Calculated properties

HfCoGa (P-62m) by derived from a Pourbaix diagram (r2SCAN, with tabulated energies of ions and oxides) => largest driving force per Co atom to decompose in water at pH 14 from −0.2 to 0.2 V 8.326 eV